First-principles data

Calculations on Bi2CrInO6 (bismuth chromium indium oxide) (R3) with PBEsol+SOC yield a max. atomic spin moment ms of 2.737 μB and a maximum absolute local orbital moment of 0.047 μB. With GGA-PBEsol, we obtain for AgCuF6 (silver copper fluoride) (P312) a max. atomic spin moment ms of 0.620 μB. Calculations on defect chalcopyrite CoGa2S4 with r²SCAN+rVV10 yield a max. atomic spin moment ms of 2.402 μB. Calculations on Cl4MoOTl (C2) with HSE yield a max. atomic spin moment ms of 0.860 μB. Calculations on CrRu2Si (R-3m) with WC yield a max. atomic spin moment ms of 2.042 μB. With HSE, we obtain for MnHgSeTe (P3m1) (remark: not the ground state) a max. atomic spin moment ms of 4.653 μB. With LAK, we obtain for AlNiF6 (aluminum nickel fluoride) (R-3) a max. atomic spin moment ms of 2.262 μB. With rVV10, we obtain for F8MoOW (Cm) (remark: doubtful: two programs disagree under rVV10) a max. atomic spin moment ms of 0.904 μB. Experimentally, Cu2MnSnS4 (I-42m) has an ordered moment of 4.28 μB (for Mn, at 2 K, by neutron diffraction, on a single crystal). Calculations on stannite Cu2MnSnS4 (I-42m) (+1.5% biaxial strain in the (110) plane) with r²SCAN+rVV10 yield a max. atomic spin moment ms of 4.303 μB, an E_strain of 3.500 meV atom⁻¹ and an average of the two in-plane principal stresses (tension taken as positive) of 1.858 GPa. With AM05+U+SOC, we obtain for Ba2ZrMnO6 (Fm-3m) (remark: not the ground state) a max. atomic spin moment ms of 3.089 μB and a maximum absolute local orbital moment of 0.023 μB. Experiment gives unstrained Gd2O2S (P-3m1) an ordered moment of 6.78 μB (powder, for Gd, 1.8 K, magnetisation plateau above 12 T). With HSE, we obtain for Gd2O2S (P-3m1) (at the lattice parameters of Er2O2S) a max. atomic spin moment ms of 6.853 μB. With HSE12s, we obtain for S3TeV2 (P3m1) (at the lattice parameters of Ge2S3Te) a max. atomic spin moment ms of 1.771 μB. With HSE, we obtain for VTl2F4 (I4/mmm) (+2.4% biaxial strain in the (001) plane, other dimensions held) a max. atomic spin moment ms of 2.426 μB, an E_strain of 7.183 meV atom⁻¹ and an average of the two in-plane principal stresses (tension taken as positive) of 2.514 GPa. With optB86b-vdW+U, we obtain for orthorhombic CuGeO3 (Pmma) (remark: not the ground state) a max. atomic spin moment ms of 0.760 μB. With r²SCAN, we obtain for Cd3HgMn2Te6 (P3m1) (on the lattice of Cd3HgZn2Te6) a max. atomic spin moment ms of 4.556 μB. With PBEsol+U, we obtain for Rb2CrF5 (P4/mmm) (+4.5% biaxial strain in the (001) plane, other dimensions held) a max. atomic spin moment ms of 2.927 μB. In experiments on unstrained MoNiO4 (C2/m), the ordered moment is 1.45 μB (for Ni, 1.5 K, neutron powder diffraction). With r²SCAN, we obtain for wolframite-type MoNiO4 (P2/c) (+2.4% strain applied along the [100] axis) (remark: not the ground state) a max. atomic spin moment ms of 1.656 μB, an E_strain of 3.024 meV atom⁻¹ and a σ_uniaxial (tensile > 0) of 3.887 GPa. Calculations on BeCuF4 (beryllium copper fluoride) (P2_1/c) with WC yield a max. atomic spin moment ms of 0.728 μB. Calculations on F4MoN2 (P-1) (at 4 GPa) with optB88-vdW yield a max. atomic spin moment ms of 1.763 μB. With HSE, we obtain for Hf2SnVSe8 (hafnium tin vanadium selenide) (P3m1) a max. atomic spin moment ms of 1.363 μB. With PBEsol+U, we obtain for Fr2I5MoO (I4mm) (remark: not the ground state) a max. atomic spin moment ms of 1.008 μB. With rSCAN, we obtain for Na2MnSnI6 (R3) a max. atomic spin moment ms of 4.485 μB. With GGA-PBEsol, we obtain for C2CdNiO6 (R-3) ((0001) in-plane biaxial strain of -1%) a max. atomic spin moment ms of 1.590 μB, an E_strain of 1.477 meV atom⁻¹ and an average of the two in-plane principal stresses (tension taken as positive) of -2.367 GPa. With HSE, we obtain for SrCu3O4 (strontium copper oxide) (Cmmm) (-1% strain applied along the [010] axis) (remark: doubtful) a max. atomic spin moment ms of 0.649 μB. With GGA-PBEsol, we obtain for Cs2BaMnBr6 (cesium barium manganese bromide) (P-3m1) (at the lattice parameters of Cs2SrMnBr6) a max. atomic spin moment ms of 4.464 μB. With GGA-PBEsol, we obtain for Tl2MnSnS4 (thallium manganese tin sulfide) (I-42m) (remark: doubtful: the result may have an error that comes from the set-up or the analysis) a max. atomic spin moment ms of 4.125 μB. Calculations on Ni2O7PV (Cm) with PBEsol+SOC yield a max. atomic spin moment ms of 1.564 μB and a maximum absolute local orbital moment of 0.177 μB. Calculations on FeCN2 (R-3m) with r²SCAN+rVV10 yield a max. atomic spin moment ms of 3.483 μB. With r²SCAN+SOC, we obtain for KOsF6 (potassium osmium fluoride) (R-3) a max. atomic spin moment ms of 2.213 μB and a maximum absolute local orbital moment of 0.098 μB. With r²SCAN, we obtain for MgVO2 (magnesium vanadium oxide) (C2/m) a max. atomic spin moment ms of 2.278 μB. With HSE, we obtain for MnBeZn2O4 (manganese beryllium zinc oxide) (I-42m) (-1.6% strain applied along the [110] axis) a max. atomic spin moment ms of 4.245 μB, an E_strain of 1.299 meV atom⁻¹ and a σ_uniaxial (tensile > 0) of -2.434 GPa. With rev-vdW-DF2+U, we obtain for Fe2O7P2 (C2/m) a max. atomic spin moment ms of 3.836 μB.